First-principles data

Al2MnCl8 [C2/m] | r2SCAN+U | V/N 28.4 Å3/atom
lithium bromide [R-3m] | r2SCAN+D4 | V/N 25.4 Å3/atom [experiment: LiBr (Fm-3m): volume = 20.81 Å³/atom (diffraction)]
chromium vanadate [P2/c] | r2SCAN+U | calculated minimum direct band gap 1.19 eV
YLiTe2 [Fm-3m] | DFT-PBE | V/N 26.8 Å3/atom
Cu3CsO2 [P-3m1] | DFT-PBE | net magnetic moment μ 0.00 μ_B/atom
SnNiMg2 [F-43m] | DFT-PBE | V/N 17.9 Å3/atom
YCo2B6 [C2/m] | DFT-PBE | net magnetic moment μ 0.00 μ_B/atom
CuGeI3 [P3m1] | DFT-HSE06 | calculated minimum direct band gap 1.46 eV
Mn2La2Si2N [P4_2/nmc] | DFT-r2SCAN | maximum atomic magnetic moment μ_max 3.37 μB | spontaneous magnetization 0.00 T | abs(P(EF)) 0.0 % | energy of the lowest non-ferromagnetic order relative to the ferromagnetic state -34.1 meV per magnetic atom
K7Cu2F11 [Amm2] | DFT-r2SCAN | net magnetic moment μ 0.00 μ_B/atom
KPb3(B3O6)(SO4)2 [P3] | r2SCAN+rVV10 | V/N 14.6 Å3/atom
AuEuSb [P6_3/mmc] | DFT-r2SCAN | crystallographic density Dx 9.67 g/cm^3 | ΔE vs. competing phases -75 meV/atom | cohesive energy 3.71 eV/atom | D(EF) 0.13 per eV per atom